Computed values

- Li2ZnGeSe4 in I-42m: DFT-HSE06 calculated band gap 2.3 eV; vs lab value: Li2ZnGeSe4 (Pc): band gap = 2.5 eV (powder, diffuse reflectance)
- monoclinic PdAuZn in Cm, biaxial ε_∥ = -1.5%, (001) plane: DFT-HSE06 calculated band gap 0.0 eV
- tetragonal RbKLi2Se2 in P4mm, biaxial ε_∥ = +1.5%, (110) plane: PBEsol+D3(BJ) calculated band gap 2.6 eV
- hexagonal AuRh in P-6m2: r2SCAN+rVV10 calculated band gap 0.0 eV
- Ca2Ta2O7 in Fd-3m: DFT-HSE06 calculated band gap 3.8 eV
- hexagonal AuZn2Al6 in P-62m, at the lattice parameters of NiZn2Al6: DFT-HSE06 calculated band gap 0.0 eV
- SrTiO3 in R-3: DFT-HSE06 calculated band gap 5.4 eV; vs lab value: SrTiO3 (perovskite, Pm-3m): band gap = 3.25 eV (indirect)
- tetragonal Al8NP7 in P-4m2, at 3 GPa: DFT-PBEsol calculated band gap 0.7 eV
- tetragonal BAl4As4Sb in I-4m2, +1.5% shear, axes [100] and [001]: DD-PBE0 calculated band gap 0.9 eV
- rhombohedral SbN9 in R-3, at 4 GPa: GW (G0W0 from PBEsol) calculated band gap 3.8 eV
- cubic ZrRuPdGa in F-43m, at the lattice parameters of ZrRuCoGa: DFT-PBEsol calculated band gap 0.0 eV
- monoclinic Mg2Zr3TiO10 in Cm: DFT-HSE06 calculated band gap 5.1 eV
- monoclinic PtAu2 in C2/m, uniaxially strained by +2.4% along [100]: DFT-HSE06 calculated band gap 0.0 eV
- rhombohedral Ti2Pt2GeSi in R3m, uniaxially strained by -2.25% along [0001]: GW (G0W0 from r2SCAN) calculated band gap 1.2 eV
- rhombohedral Cs3Rb2LiSb2 in R-3m: GW (G0W0 from PBEsol) calculated band gap 1.5 eV
- monoclinic Cu2CdGeSe3Te in Cm, uniaxially strained by +0.5% along [010]: GW (G0W0 from r2SCAN) calculated band gap 0.3 eV
- NaSr2AcTe2Se2 in P2/m, +3% uniaxial strain along [010], other dimensions held: DFT-HSE06 calculated band gap 2.1 eV
- orthorhombic Sc2Se2Te in Immm: PBEsol+SOC calculated band gap 0.5 eV
- FrLuTe2 in P63/mmc: HLE16 calculated band gap 2.4 eV
- hexagonal LiIO3, under biaxial strain of +1.6% in the (0001) plane, other dimensions fixed: M06-2X calculated band gap 8.5 eV; vs lab value: unstrained LiIO3 (P63): band gap = 4.43 eV (experimental indirect gap at room temperature)
- trigonal SrMg2AsBi in P3m1, at the lattice parameters of CaMg2AsBi: DFT-HSE06 calculated band gap 1.3 eV
- cubic Sc3SnO in Pm-3m: DFT (LDA) calculated band gap 0.0 eV
- HfGaS in P4/nmm: HSEsol+SOC calculated band gap 0.0 eV
- rhombohedral SrCaAsBr in R3m: DFT-HSE06 calculated band gap 2.2 eV
- rhombohedral In3GaSe4 in R3m, uniaxially strained by -1.6% along [11-20]: HSE06+D3(BJ) calculated band gap 1.2 eV
- orthorhombic BaMg2S3 in Immm: TASK calculated band gap 3.4 eV
- ZrS2Br2 in C2/m, -1% biaxial strain in the (001) plane: rVV10 calculated band gap 1.4 eV
- tetragonal AgCuAl2Te4 in I-4: CAM-B3LYP calculated band gap 4.5 eV
- BaPdTe in Cmcm: GAM (remark: doubtful: the gap is so narrow that the bands may be crossed or inverted) calculated band gap 0.1 eV
- Mn7S3Te4 in Imm2: DFT-r2SCAN (remark: not the ground state) calculated band gap 0.3 eV
- rhombohedral CsSrF3 in R3c, at the lattice parameters of CsBaF3: optB88-vdW calculated band gap 5.7 eV
- tetragonal HfZrGe2O8 in I-4m2: r2SCAN+D3(BJ) calculated band gap 5.1 eV